Q: What does MACE-MPA-0 (machine-learned potential) give for Ga4BAs3Sb2 (Cm)?
A: The ΔEf is -0.11 eV/atom.

Task: estimate the PBEsol result for Ni7Ga (I4/mmm).
Answer: crystallographic density Dx 9.355 g/cm^3, mean nearest-neighbour (NN) spacing 2.444 Å, cell length a 3.496 Å, lattice parameter c 13.96 Å and average distance from the Ni site to its first coordination shell 2.565 Å

Experiment gives SrCuSeF (P4/nmm) a volume of 18.25 Å³/atom (diffraction).
Task: estimate the r²SCAN result for SrCuSeF (P4/nmm).
Answer: average volume per atom 18.2 Å³/atom

Q: What does PET-OMAD-S+D3(BJ) (machine-learned potential) give for Hg2Be4SeTe5 (P3m1)?
A: The ΔEf is -0.18 eV/atom.

Q: What does r²SCAN+SOC give for NaBaVF6 (P312) (under biaxial strain of +0.5% in the (0001) plane)?
A: The highest spin magnetic moment among all atomic sites is 1.853 μB and the magnitude of the largest atomic orbital magnetic moment is 0.026 μB.

Q: What does mBJ give for brannerite-type ZnV2O6 (C2/m) (+2% uniaxial strain along [001])?
A: The reciprocal of the direction-averaged inverse hole effective mass is 1.637 mₑ.

Q: What does HSE06 give for Zn2Hg2SSe3 (P3m1)?
A: The ΔEf is -0.55 eV/atom.

Q: What does HISS give for Ge2H4O2SSe (Pc)?
A: The electron band mass is 0.70 mₑ.

Experiment gives KNbO3 (orthorhombic perovskite, Amm2) a formation enthalpy of -2.769 eV/atom (powder, 298 K, oxide melt solution calorimetry with thermochemical cycle).
Task: estimate the RPA@r²SCAN result for rhombohedral KNbO3 (R3m).
Answer: ΔEf -2.70 eV/atom

Q: What does LDA give for AuZnGa2 (Cmcm)?
A: The calculated band gap is 0.00 eV.

Task: estimate the r²SCAN result for Cu8Ge (I4/mmm) (under biaxial strain of +1% in the (001) plane).
Answer: lattice strain Δd/d0 of the (001) planes -1.393 %

Task: estimate the HSE06 result for Ca3La3As2PS3 (Cm) (on the lattice of Ca3Y3As2PS3).
Answer: calculated direct band gap 1.337 eV and reciprocal of the direction-averaged inverse hole effective mass 0.515 mₑ

Q: What does r²SCAN give for Al4B3P3As4 (R3m) (under uniaxial strain of +1.5% in the [0001] direction)?
A: The electron band mass is 0.32 mₑ.

Task: estimate the PET-OMat-S (machine-learned potential) result for Mn6CoNi (P-6m2).
Answer: ΔEf -0.01 eV/atom

Q: What does r²SCAN give for AuPd4 (I4/mmm)?
A: The average volume per atom is 15.4 Å³/atom.

Task: estimate the HSEsol result for ZnZrN2 (I41/amd).
Answer: calculated band gap 1.65 eV

Q: What does MACE-MPA-0 (machine-learned potential) give for ZnB2GeO6 (R-3)?
A: The G_VRH is 79.14 GPa, the Young's modulus (Voigt–Reuss–Hill average) is 203.9 GPa, the C11 is 364.4 GPa, the C12 is 119.6 GPa, the C13 is 72.39 GPa and the C33 is 234.9 GPa.

Task: estimate the MACE-MPA-0 (machine-learned potential) result for LuInOSe2 (P4/nmm).
Answer: ΔEf -1.81 eV/atom

Q: What does LDA give for Ir3Co (I4/mmm) (+2% uniaxial strain along [001])?
A: The near-Fermi-level density of states (DOS, window half-width ≈ 0.2 eV) is 1.230 states/eV per atom, the average Fermi velocity is 4.272 10⁵ m/s, the highest spin magnetic moment among all atomic sites is 0.000 μB and the spin polarization near EF is -1.15 %.

Q: What does HSE06 give for CdSnP2 chalcopyrite (under biaxial strain of +2% in the (100) plane)?
A: The average volume per atom is 25.9 Å³/atom.

Q: What does EAM (force field) give for Pt2Pd3Ni3 (Pmmm)?
A: The G_VRH is 57.17 GPa, the Young's modulus (Voigt–Reuss–Hill average) is 157.1 GPa, the Hill-averaged Poisson ratio is 0.374, the polycrystalline longitudinal sound velocity is 4.534 km/s, the vt (polycrystal) is 2.033 km/s and the ΘD (elastic) is 288.2 K.

Task: estimate the HSE06 result for Cd2SnSiAs4 (Aem2).
Answer: calculated band gap 0.39 eV

Q: What does PBEsol give for KLi3Ta4O12 (Im-3)?
A: The ΔEf is -2.76 eV/atom.

Task: estimate the PET-OMat-S (machine-learned potential) result for GeSe2 (Pbcn).
Answer: average volume per atom 25.1 Å³/atom

Task: estimate the TM result for Sc2FeCo3 (R-3m).
Answer: magnetic moment 0.78 μB/atom

Measurements on CuGaS2 (I-42d) find a band gap of 2.4 eV.
Task: estimate the SCAN0 result for chalcopyrite CuGaS2.
Answer: calculated band gap 3.07 eV

Q: What does SevenNet-0 (machine-learned potential) give for BaSb3 (P21/c)?
A: The G_VRH is 5.72 GPa, the Young's modulus (Voigt–Reuss–Hill average) is 15.91 GPa, the Hill-averaged Poisson ratio is 0.390, the polycrystalline longitudinal sound velocity is 2.320 km/s, the vt (polycrystal) is 0.985 km/s and the ΘD (elastic) is 101.0 K.

In experiments on unstrained C6H8N2O2 (P21/c), the volume is 9.13 Å³/atom (100 K, diffraction).
Task: estimate the r²SCAN+D4 result for C6H8N2O2 (P21/c) (under biaxial strain of +2.4% in the (001) plane).
Answer: average volume per atom 8.7 Å³/atom

Q: What does HSE06+D3(BJ) give for NbW3S2Se6 (P-6m2)?
A: The near-Fermi-level density of states (DOS, window half-width ≈ 0.4 eV) is 0.148 states/eV per atom.

Task: estimate the PBEsol result for Ta3VRh2 (Fmm2).
Answer: average volume per atom 16.1 Å³/atom

Task: estimate the r²SCAN+rVV10 result for HgSnGePAs (Pm).
Answer: ΔEf 0.00 eV/atom

Experiment gives MgTiO3 (R-3) a formation enthalpy of -1572.6 kJ/mol (298.15 K, solution calorimetry).
Q: What does r²SCAN+D3(BJ) give for MgTiO3 (P4mm)?
A: The ΔEf is -3.04 eV/atom.